| compound | space group | case | functional | remark | result | experiment |
|---|---|---|---|---|---|---|
| ZrOHCl | Pmm2 | - | SCAN | - | N(E) within ~0.2 eV of E_F 0.499 states/eV per atom; mean Fermi speed 2.269 10⁵ m/s | - |
| GaAlN2 | P3m1 | +1% uniaxial strain along [0001] | DFT-PBEsol | - | hole effective mass m_h* harmonically averaged over directions 0.601 m₀; strain-induced change in total energy 1.093 meV atom⁻¹; σ (uniaxial, tension positive) 3.376 GPa | - |
| TiAl | R-3m | - | PET-MAD-S 1.6 (machine-learned potential) | - | atomic volume 16.4 Å³ per atom | - |
| KLuHf2Se6 | Amm2 | - | PET-OMat-S (machine-learned potential) | - | lowest ω_opt(Γ) (< 0 if imaginary) -52.30 cm-1 | - |
| zinc-blende CuCl | F-43m | - | DFT-PBE | - | polycrystalline transverse sound velocity 1.592 km s⁻¹; Debye characteristic temperature from elastic data 197.3 K | transverse speed of sound 1.456 km/s (zincblende, Hill average from single-crystal stiffnesses, ultrasonic pulse), Debye temperature 240 K (sphalerite, 300 K) |
| Mg2Zn3S5 | R3m | - | DFT-PBEsol | - | enthalpy of formation -1.05 eV atom⁻¹ | - |
| AlN | - | sheet, -0.8% uniaxial strain along a shortest lattice vector | PBE0@PBE | - | ionization energy 6.62 eV | - |
| GaP | P6_3/mmc | - | optB88-vdW | - | C33 19.17 GPa; C44 2.60 GPa; Voigt-Reuss-Hill Poisson ratio ν_VRH 0.290 | GaP (F-43m): Poisson's ratio 0.31 (single crystal) |
| PdSeS | Pca2_1 | +1.5% uniaxial strain along [010] | DFT-PBE | - | computed band gap 0.00 eV | unstrained PdSeS (PdS2 type): band gap 0.65 eV |
| Li4AsH | I4_1/a | - | PET-MAD-S 1.6 (machine-learned potential) | - | C44 24.31 GPa; Voigt-Reuss-Hill Poisson ratio ν_VRH 0.269; polycrystalline longitudinal elastic wave velocity v_l 5.021 km s⁻¹; polycrystalline transverse sound velocity 2.824 km s⁻¹; Debye characteristic temperature from elastic data 377.2 K | - |
| In4AlP5 | Imm2 | -1.6% biaxial strain in the (100) plane | rVV10 | - | hole effective mass m_h* harmonically averaged over directions 0.165 m₀ | - |
| MgZnSe2 | P3m1 | -1.6% biaxial strain in the (0001) plane | PBE0@PBE | - | computed minimum vertical band gap 3.422 eV | - |
| HgIn | R-3m | -2.4% biaxial strain in the (0001) plane | PET-OMAD-S (machine-learned potential) | without LO-TO splitting | highest optical phonon frequency at Γ 132 cm-1 | - |
| Co2PtNi | Cmmm | - | DFT-r2SCAN | - | magnetization M 1.23 μB/atom | - |
| WN | P63mc | - | SevenNet-l3i5 (machine-learned potential) | - | lowest ω_opt(Γ) (< 0 if imaginary) 37.21 cm-1 | - |
| RuPtNi2Al8 | C2 | +3.38% shear strain between [010] and [100] | DFT-PBEsol | - | computed band gap 0.00 eV | - |
| TiMoTe4 | P-6m2 | +4.5% shear strain between [11-20] and [0001] | rVV10 | - | average nearest-neighbor distance 2.783 Å; distance from molybdenum to the closest atom in its first coordination shell 2.780 Å; longest Mo bond length in the first coordination shell 2.786 Å | - |
| CdHg2S3 | Cm | -3% biaxial strain in the (100) plane | DFT-PBEsol | - | longest S bond length in the first coordination shell 2.535 Å; strain component in the direction normal to (100) 2.930 % | - |
| NbMoS3Se | - | 2D sheet, -1.5% uniaxial strain along a shortest lattice vector | DFT-PBE | doubtful | work function 5.96 eV | - |
| TaW7 | P2/m | - | GFN1-xTB (tight binding) | - | atomic volume 16.7 Å³ per atom | - |
| In3ScAl2N6 | P31m | - | DFT-PBEsol | - | computed minimum vertical band gap 1.198 eV | - |
| RbLaPdO3 | Imm2 | - | MACE-MPA-0 (machine-learned potential) | without LO-TO splitting | highest optical phonon frequency at Γ 505 cm-1 | - |
| Na4CuPdF8 | P-1 | +1.2% biaxial strain in the (001) plane | r2SCAN+D3(BJ)-ATM | - | magnetization M 0.07 μB/atom | - |
| O3-NaRhO2 | R-3m | -0.75% biaxial strain in the (0001) plane | DFT-PBE | - | atomic volume 11.1 Å³ per atom | unstrained NaRhO2 (R-3m): volume 10.75 Å³/atom (diffraction) |
| CoCl2 | P-3m1 | - | HSEsol | - | max. atomic spin moment m_s 2.657 μ_B | CoCl2 (rhombohedral, R-3m): ordered moment 3.1 μB (for Co, neutron diffraction) |
| Mo2S3Te | P3m1 | - | PBE+D3(BJ) | - | unit-cell parameter a 3.231 Å; lattice constant c 12.46 Å; crystal density 6.132 g/cm3; average nearest-neighbor distance 2.458 Å | - |
| AuAgTe4 | P2/c | - | PET-MAD-S 1.6 (machine-learned potential) | - | atomic volume 29.3 Å³ per atom | volume 27.76 Å³/atom (diffraction) |
| Sc2Mn4Al3C3 | Cmcm | - | DFT-PBE | - | unit-cell parameter a 9.005 Å; lattice parameter b 5.148 Å; lattice constant c 12.52 Å | - |
| cubic Laves phase LuAl2 | Fd-3m | - | PW91 | - | enthalpy of formation -0.50 eV atom⁻¹ | - |
| GaAl | C2/m | +1% biaxial strain in the (001) plane | MACE-MPA-0 (machine-learned potential) | - | strain-induced change in total energy 0.747 meV atom⁻¹; ⟨σ_∥⟩ (tension positive) 0.683 GPa | - |
| MnFe2 | P-3m1 | -0.75% biaxial strain in the (0001) plane | DFT-PBE | - | N(E) within ~0.2 eV of E_F 1.230 states/eV per atom; mean Fermi speed 2.766 10⁵ m/s; spin polarisation of the electronic states near the Fermi level 52.00 %; max. atomic spin moment m_s 2.066 μ_B; strain-induced change in total energy 1.975 meV atom⁻¹; ⟨σ_∥⟩ (tension positive) -3.449 GPa | - |
| monoclinic Rb2MoO4 | - | +2.25% uniaxial strain along [100] | DFT-PBEsol | - | longest Rb bond length in the first coordination shell 3.258 Å; ⟨ε_⊥⟩ -0.658 % | - |